Simulation summary

According to PET-OMat-S (machine-learned potential), IrPdCuAl (space group F-43m) has a volume per atom of 13.7 Å3/atom.

At the mBEEF level, Si2N2O (space group Cmc21) (+1.5% biaxial strain in the (001) plane) shows a volume per atom of 12.1 Å3/atom. When unstrained Si2N2O (Cmc21) is measured, the volume is 11.76 Å³/atom (diffraction).

According to r2SCAN+D3(BJ), Ca2PdAu (space group Immm) has a volume per atom of 22.0 Å3/atom.

According to EAM (force field), MgZrNi2 (space group Fm-3m) has a volume per atom of 16.0 Å3/atom.

At the SevenNet-l3i5 (machine-learned potential) level, Al2NP (space group R3m, #160) (5 GPa) shows a volume per atom of 14.1 Å3/atom.

At the optPBE-vdW level, intermetallic TaAu2 (space group P63/mmc, #194) shows a volume per atom of 18.1 Å3/atom.

According to WC, ordered In0.5Ga0.5As0.75Sb0.25 (space group Amm2, #38) has a volume per atom of 26.9 Å3/atom.

At the r2SCAN meta-GGA level, V3C2N (space group Immm, #71) ((001)-plane biaxial strain: +1.5%) shows a volume per atom of 9.0 Å3/atom.

At the PET-OMat-S (machine-learned potential) level, ordered Hg0.25Zn0.75Se0.5Te0.5 (space group Pm, #6) shows a volume per atom of 28.3 Å3/atom.

According to MACE-MPA-0 (machine-learned potential), the copper silver chloride Cu3AgCl4 (space group I-42m, #121) has a volume per atom of 21.9 Å3/atom.

At the HSE06 hybrid DFT level, the barium strontium zinc arsenide BaSrZnAs2 (space group Cmc21, #36) shows a volume per atom of 29.0 Å3/atom.

According to GGA-PBEsol, the nickel tin antimonide Ni5SnSb (space group P4/mmm, #123) has a volume per atom of 13.7 Å3/atom.